1. CePtIn2 (Cmcm): optPBE-vdW (remark: doubtful: it includes the strain energy of another functional's geometry) formation energy -0.63 eV per atom
2. Na2Li2RhO4 (C2/m): GGA-PBEsol density of states within about 0.2 eV of the Fermi level 0.390 states/eV per atom, spin polarisation near the Fermi level -88.89 %, largest spin moment on one atom 0.594 μB
3. Ni2MnSb (Pm-3m), -1.2% equibiaxial strain in (001): GGA-PBEsol net magnetic moment 1.05 μB per atom [experiment: unstrained Ni2MnSb (Fm-3m): saturation moment per atom 0.825 μB]
4. MgAuCl3 (R-3): HSE density 4.410 g/cm³, mean distance to the nearest neighbour 2.485 Å, lattice constant a 6.564 Å, lattice constant c 19.84 Å, mean distance from the Au site to its 3 nearest neighbours 2.477 Å
5. Sc3SnN2 (P63/mmc), at p = 6 GPa: PET-MAD-S 1.6 (machine-learned potential) volume 14.2 Å³ per atom
6. FeNO4 (C2): PBEsol+DMFT largest lasting moment of a d shell in the paramagnet 4.704 μB, largest instantaneous moment of a d shell 4.732 μB
7. HfZrSeO5 (Pm): LDA theoretical smallest direct gap 0.998 eV
8. Pt2Ni3CoAl6 (Amm2): LDA (remark: doubtful: it includes the strain energy of another functional's geometry) formation energy -0.79 eV per atom
9. Ga2Ti2O7 (C2/m): HSE formation energy -2.58 eV per atom
10. BaNiS3 (P63/mmc): r²SCAN density of states within about 0.2 eV of the Fermi level 0.195 states/eV per atom
11. carbon ditelluride (P42/mnm): vdW-DF-cx hole mass (harmonic mean over directions) 0.485 m_e
12. Y2ScGaN4 (Fmmm): GGA-PBEsol formation energy -1.40 eV per atom
13. Sr2CdO3 (I4/mmm): HSE formation energy -2.20 eV per atom
14. TiPt2Se6 (C2/m): r2SCAN+rVV10 density 7.612 g/cm³, mean distance to the nearest neighbour 2.522 Å, lattice constant a 13.42 Å, lattice constant b 3.674 Å, lattice constant c 8.335 Å, β of the conventional cell 104.5 °
15. HfSn3O8 (C2/m): revTPSS hole mass (harmonic mean over directions) 1.501 m_e
16. SrCuF4 (Cmcm): GGA-PBEsol volume 13.5 Å³ per atom [experiment: SrCuF4 (I4/mcm): volume 14.16 Å³/atom (diffraction)]